First-principles data

| formula | symmetry | system | functional | remark | result | experimental value |
|---|---|---|---|---|---|---|
| Ni2AsSb | P-6m2 | (11-20) facet, 9.4 Å thick | PBE | - | work function φ 4.7 eV | - |
| In2GaAlN4 | Pm | - | LDA | doubtful: it includes the strain energy of another functional's geometry | mixing enthalpy with respect to Pm Ga3AlN4 and Pm In3AlN4 -2.063 meV atom⁻¹ | - |
| ZrMoW2Te8 | Pm | - | rVV10 | - | mean density of states in a window of roughly ±0.4 eV centred on EF 0.493 states/eV per atom | - |
| CsRb3Au7Sn2 | R3m | - | PET-OMat-S (machine-learned potential) | - | average volume per atom 32 Å3/atom | - |
| YSc4N5 | C2/m | (100) facet, 9.4 Å thick | PBE | - | ionisation energy 3.8 eV | - |
| TiO2(B) | C2/m | (100) facet, 11.6 Å thick | revPBE | - | ionisation energy 7.3 eV | TiO2 (phase not stated): ionisation energy = 7.3 eV |
| L12 AuAg3 | - | platinum at the gold position (Pt_Au), 1 of 8 replaced | PBEsol | - | mean density of states in a window of roughly ±0.4 eV centred on EF 0.256 states/eV per atom | - |
| diamond cubic Si | Fd-3m | (111) surface, 6.3 Å film, hydrogen-capped | PBEsol | - | ionisation energy 4.9 eV | - |
| BaPtSi | P2_13 | neutral antisite silicon on the platinum sublattice (Si_Pt), 24-site supercell | LDA | - | mean density of states in a window of roughly ±0.4 eV centred on EF 0.359 states/eV per atom | - |
| orthorhombic Cd2SnO4 | - | - | PBE | - | ΔEf -1.3 eV/atom | - |
| CdCl2-type CdBr2 | R-3m | sheet, 2 layers | PBE+D3(BJ) | - | ionisation energy 7.2 eV | - |
| InGaZnO4 | R3m | neutral indium vacancy (V_In), 28-site supercell | r2SCAN | - | total spin moment ms of the cell 3 μB; highest spin magnetic moment among all atomic sites 0.478 μB | - |
| MoSi3C4 | P3m1 | neutral carbon vacancy (V_C) (site 3 of 4), 32-atom cell, chemical potentials of the pure elements | LAK | doubtful: it includes the strain energy of another functional's geometry | ΔEf 1.9 eV | - |
| InGaAs2 | C2 | (100) facet, 21.1 Å thick | PBE | - | ionisation energy 4.9 eV | - |
| VReSi4 | C2/m | (100) facet, 3.9 Å thick | PBE | - | mean NN distance 2.516 Å; slab thickness between the outermost nuclei 2.496 Å; minimum atomic pair distance r_min 2.491 Å | - |
| AuSbV2O7 | C2 | titanium at the vanadium position (Ti_V), doped with 16.7% titanium | PBEsol | doubtful: the moment doesn't fit the electron count, so bands are partly filled on this k-mesh | total spin moment ms of the cell 0.769 μB; highest spin magnetic moment among all atomic sites 0.073 μB | - |
| MgPt2Al | P21 | (001) surface, 14.9 Å film | PBEsol | - | surface energy 1.3 J/m^2 | - |
| Na2Mn2CS | P4mm | neutral Mn interstitial, 24-atom cell | rVV10 | doubtful | mean density of states in a window of roughly ±0.4 eV centred on EF 0.585 states/eV per atom; spin polarization ratio near the Fermi energy -12.47 %; total spin moment ms of the cell 6.9 μB; highest spin magnetic moment among all atomic sites 1.662 μB | - |
| MgSc2S4 thiospinel | - | neutral antisite scandium on the magnesium sublattice (Sc_Mg), 28-atom cell, chemical potentials of the pure elements | PET-MAD-S 1.6+D3(BJ) (machine-learned potential) | - | ΔEf -0.9 eV | - |
| SrCaSn2O6 | I-42m | - | PBE | doubtful | hole eff. mass (directional harmonic avg.) 1.604 m_0 | - |
| beta-Si3N4 | P6_3/m | (0001) facet, 7.3 Å thick | PBE+D3(BJ) | - | ionisation energy 5.8 eV | - |
| ZrTiS6 | Pm | - | LDA | doubtful: it includes the strain energy of another functional's geometry | ΔEf -1.3 eV/atom | - |
| Bi2Sb2SeTe5 | - | tin at the antimony position (Sn_Sb) in a sheet, 1 of 4 replaced | PBEsol+D3(BJ) | doubtful | work function φ 5.0 eV | - |
| AlN | F-43m | (110) facet, 12.4 Å thick | PBE+D3 | - | theoretical bandgap 2.8 eV | bulk AlN (zincblende, F-43m): band gap = 5.34 eV |
| rutile VO2 | - | (001) facet, 7.0 Å thick | PBEsol | - | work function φ 4.7 eV | VO2 (P21/c): work function = 4.81 eV |
| In3NP2 | P3m1 | (11-20) facet, 3.9 Å thick | HSE06+D3(BJ) | - | ionisation energy 6.0 eV | - |
| Cs2ClI | R-3m | (10-10) surface, 10.1 Å film | LDA | - | theoretical smallest valence-to-conduction band gap at the same k-point 3.093 eV | - |
| ScAlB2N4 | Pm | - | AM05 | - | hole eff. mass (directional harmonic avg.) 1.274 m_0 | - |
| IrRhAl2 | P4/mmm | (110) facet, 10.5 Å thick | LDA | - | work function φ 5.2 eV | - |
| zinc-blende CdS | F-43m | (110) surface, 14.5 Å film | PBE+D3 | - | electron affinity 4.6 eV | CdS (P63mc): electron affinity = 4.8 eV (single crystal, photoemission) |
| Ga4AlAs4Sb | Cm | - | PBEsol | - | theoretical bandgap 0.3 eV | - |
| InGaP2 | R3m | mercury at the indium position (Hg_In) (site 1 of 2), 1 of 8 replaced | PBEsol | - | unit-cell parameter a 3.981 Å; c 39.53 Å; average distance from the impurity site to the 4 nearest atoms 2.488 Å; relative change in volume per atom -0.424 % | - |